First-principles data

Crystal & Space group & System & Functional & Remark & Result & measured \\
\hline
zinc germanium arsenide (ZnGeAs$_{2}$) & R3m & - & GGA-PBE & - & polycrystalline longitudinal elastic wave velocity v$_{l}$ 4.304 km s⁻¹; v$_{t}$ (polycrystal) 2.335 km s⁻¹; Debye temperature (elastic) 269.8 K & ZnGeAs2 (I-42d): transverse speed of sound 2.73 km/s, Debye temperature 263 K (from elastic constants) \\
BiVN$_{2}$F$_{2}$ & Cmmm & [001]–[100] shear strain: +6.75% & HSE & - & largest atomic spin magnetic moment 1.391 Bohr magnetons & - \\
In$_{2}$GaSb$_{3}$ & I$\bar{4}$m2 & - & PET-OMat-S (machine-learned potential) & - & C44 26.60 GPa; VRH Poisson's ratio 0.277; empirical Vickers hardness estimate 2.933 GPa; polycrystalline longitudinal elastic wave velocity v$_{l}$ 3.428 km s⁻¹; v$_{t}$ (polycrystal) 1.903 km s⁻¹; Debye temperature (elastic) 194.2 K & - \\
CuNi2O3 & C2/m & - & LDA & - & total magnetic moment per atom 0.05 μ_B/atom & - \\
Er$_{3}$TlC & Pm$\bar{3}$m & using the Sc$_{3}$TlC cell parameters & GGA-PBEsol & - & electronic density of states near the Fermi level (within about 0.2 eV) 2.804 states/eV per atom; spin polarization P close to the Fermi level -80.63 %; largest atomic spin magnetic moment 2.667 Bohr magnetons & - \\
Sr3SnSe & P3m1 & - & GGA-PBEsol & - & m$_{h}$* (harmonic average over directions) 0.573 m₀ & - \\
double perovskite Cs$_{2}$CuBiCl$_{6}$ & Fm$\bar{3}$m & at 2 gigapascals & GGA-PBEsol & - & m$_{e}$* 0.38 m₀ & - \\
rock-salt SrS & Fm-3m & - & GGA-PBE & - & mean atomic volume 28.2 Å³/atom & volume 27.27 Å³/atom (diffraction) \\
AlBSb$_{2}$ & P$\bar{3}$m1 & - & LDA & - & formation enthalpy 0.35 eV per atom & - \\
SnSiO$_{4}$ & Cmmm & [100]–[010] shear strain: +4.5% & HSE06@PBE & - & computed band-gap energy 4.06 eV & - \\
Cs2LiGaH4F2 & C2/m & +2% uniaxial strain along [001], other dimensions held & GLLB-SC & doubtful & m$_{h}$* (harmonic average over directions) 1.587 m₀ & - \\
LuRe6Sn6 & P6/mmm & -1.2% biaxial strain in the (0001) plane & PET-OMAD-S (machine-learned potential) & - & E$_{strain}$ 6.675 meV per atom; mean biaxial stress (tension positive) -4.969 GPa & - \\
Li$_{4}$SrS$_{2}$Br$_{2}$ & P4/mmm & - & GGA-PBE & - & compression modulus 28 GPa & - \\
manganese dioxide (MnO$_{2}$) & I4/m & non-spin-polarized & r²SCAN & - & E − E$_{FM}$ (FM-initialized reference) 1702 meV per Mn atom & - \\
zinc(II) selenide (ZnSe) & R3m & biaxially strained by +1.5% in the (0001) plane & GGA-PBEsol & - & m$_{e}$* 0.09 m₀ & unstrained ZnSe (F-43m): electron mass 0.142 m_e \\
rutile GeO2 & P42/mnm & at 3 GPa & PBE+SOC & - & m$_{e}$* 0.24 m₀ & - \\